Computed values

Calculations on AlB7Sb8 (Imm2) with DFT-LDA yield a directional harmonic mean hole mass ⟨1/mh*⟩⁻¹ of 0.251 m0.
With HSE06 hybrid DFT, we obtain for the Bi_{In} defect in Ba4In2O (I41/amd, No. 141) (on 1 of 8 sublattice sites) a DOS within ~0.4 eV of EF of 0.296 states/eV per atom.
With r2SCAN+rVV10, we obtain for Al substituting for Mn in Mn2VPO7 (Cm) (1 in 8) a total magnetic moment per cell of 36 Bohr magnetons and a maximum local spin moment of 4.282 Bohr magnetons.
With AM05, we obtain for the W_{Ti} defect in ramsdellite titanium(IV) oxide (on 1 of 8 sublattice sites) (remark: doubtful: the moment doesn't fit the electron count, so bands are partly filled on this k-mesh) a total magnetic moment per cell of 1.68 Bohr magnetons and a maximum local spin moment of 0.773 Bohr magnetons.
With PBEsol+SOC, we obtain for the NbCo2Ni(0001) surface (R-3m, No. 166) (6.2 Å thick film) a magnetic moment of 0.33 μB/atom.
With HSE06 hybrid DFT, we obtain for a neutral Ag vacancy in Ag2CrGaF8 (Cmmm) (24-atom cell) a theoretical widest gap in the density of states around EF of 3.877 eV, a theoretical E_LUMO − E_HOMO of 0.000 eV, a total magnetic moment per cell of 5 Bohr magnetons and a maximum local spin moment of 2.492 Bohr magnetons.
With BEEF-vdW, we obtain for Ra2YOsO6 (Fm-3m, No. 225) (remark: not the ground state) a theoretical E_LUMO − E_HOMO of 0.181 eV.
With PBEsol+SOC, we obtain for the CoNi2(0001) surface (P-3m1, No. 164) (18.0 Å thick film) a magnetic moment of 1.01 μB/atom.
With HSEsol, we obtain for a nanosheet of germanium(II) iodide (P63mc, No. 186) (1 monolayer) a theoretical band gap of 2.75 eV. Measurements on bulk GeI2 (P-3m1) find a band gap of 2.59 eV (optical measurement).
Calculations on the (010) surface of Ti2Mo2CN (Imm2) (4.2 Å film) with DFT-LDA yield a DOS within ~0.2 eV of EF of 0.754 states/eV per atom.
With HSE12s+SOC, we obtain for the (100) surface of CdHgOSe (Pca21) (6.7 Å film) (remark: doubtful: this k-mesh is coarse for a metal) an ionization energy of 5.96 eV.
With DFT (PBEsol), we obtain for chalcopyrite AgGaSe2 (I-42d) an elastic stiffness coefficient c44 of 23.40 GPa, a Poisson's ratio (Hill) of 0.361, a longitudinal wave speed cL in a polycrystal of 3.855 km s⁻¹, a speed of sound (shear waves, polycrystal) of 1.800 km s⁻¹ and a Debye temperature derived from elastic moduli of 208.2 K. As measured, it has a C44 of 21.2 GPa (inelastic neutron scattering) and a Debye temperature of 156 K (chalcopyrite).
Calculations on Hf2Te3Se5 (Pm, No. 6) with PET-OMAD-S (machine-learned potential) yield a formation energy per atom of -0.72 eV per atom.
Calculations on Hf6PdRhCo2Cu2Al6 (P-6, No. 174) with MACE-MPA-0 (machine-learned potential) yield an atomic volume of 16.3 Å³ per atom.
With GAM, we obtain for Yb2Ni4AsP3 (Amm2, No. 38) a DOS within ~0.4 eV of EF of 0.459 states/eV per atom and a formation energy referenced to the I4/mmm phases of YbNi2P2 and YbNi2As2 of 9.662 meV per atom.
Calculations on Ba2Au6SiGe (P4mm, No. 99) with PET-MAD-S 1.6 (machine-learned potential) yield an arithmetic mean of the Voigt and Reuss shear moduli of 24.71 GPa, an isotropic Young's modulus in the Voigt–Reuss–Hill (VRH) scheme of 66.17 GPa, a maximum phonon frequency at Γ (simulation cell) of 330.6 cm-1, a formation energy referenced to the P4/nmm phases of BaAu3Ge and BaAu3Si of -1.426 meV per atom, a Poisson's ratio (Hill) of 0.339 and a longitudinal wave speed cL in a polycrystal of 3.021 km s⁻¹.